First-principles data

## Sn3IrRh2Y3 (space group #189)
DFT-r2SCAN results
computed bandgap energy: 0.00 eV

## Ca3Ba2Si7 (space group #189)
DFT-r2SCAN results
enthalpy of formation: -0.53 eV/atom

## TaZrSi (space group #62)
DFT-PBE results
magnetic moment: 0.00 μ_B/atom

## Fe2BaSe4 (space group #87)
r2SCAN linear response, mean field results
mean-field Néel temperature T_N from linear-response theory: 1867 K

## Au2Rb2P2Se6 (space group #12)
optB86b-vdW results
magnetic moment: 0.00 μ_B/atom

## FeAsO4 (space group P21/c)
r2SCAN+U results
atomic volume: 9.8 A^3/atom
experimental value: FeAsO4 (Imma): volume 13.14 Å³/atom (293 K, diffraction)

## Cs2HgSn (space group Cmcm)
DFT-HSE06 results
enthalpy of formation: -0.29 eV/atom

## Cu5SbS4 (space group #36)
r2SCAN+rVV10 results
calculated density: 5.41 g/cm3
formation energy ΔE_cp relative to the most competing phases: 76 meV atom⁻¹
energy of cohesion: 3.78 eV/atom

## NbBaKO4 (space group #12), compare: mixture
DFT-PBE results
bandgap (GGA-PBE): 4.23 eV

## GaCuMg (space group #62)
DFT-r2SCAN results
enthalpy of formation: -0.19 eV/atom

## Cr2CuLiSe4 (space group #160)
r2SCAN+rVV10 results
largest local moment: 2.96 μB
magnetisation μ_0M: 0.47 T
energy gain of the FM state over the most stable alternative spin configuration: 1 meV per magnetic atom

## L12 PtNi3
DFT-PBE results
enthalpy of formation: -0.07 eV/atom